DFT results

crystal, space group, method, V/N [Å^3/atom], experiment
TiNb8, "C2/m, #12", GFN1-xTB (tight binding), 18, -
Ba2HfSe4, "P21/m, #11", MACE-MPA-0+D3(BJ) (machine-learned potential), 33, -
BaTiO3, "C2/c, #15", SevenNet-0 (machine-learned potential), 18, BaTiO3 (R3m): volume = 12.85 Å³/atom (diffraction)
PrRh2Si2, "I4/mmm, #139", SevenNet-l3i5 (machine-learned potential), 17, -
Sb2Te2Se3, "C2/m, #12", LDA, 29, -
Ti3CrN4, Cmmm, r²SCAN, 9, -
BaHg2AlGe, C2, r²SCAN, 25, -
RbTlAu2I4, I222, PET-MAD-S 1.6 (machine-learned potential), 40, -
Mg3ZnN, "Pm-3m, #221", r²SCAN, 15, -
SrPtWO6, "P312, #149", PET-OMAD-S (machine-learned potential), 14, -
YSc3As4, Cmmm, SevenNet-l3i5 (machine-learned potential), 22, -
Zr2Nb3MoN6, "Amm2, #38", PET-OMAD-S (machine-learned potential), 11, -
TaTi3V6Cu2, "R3m, #160", PET-OMAD-S (machine-learned potential), 14, -
V5Al, "Cmmm, #65", r²SCAN, 14, -
IrCu2In3, "C2/m, #12", PBEsol, 16, -
SrMg2PtIn, "I4mm, #107", PET-OMAD-S (machine-learned potential), 24, -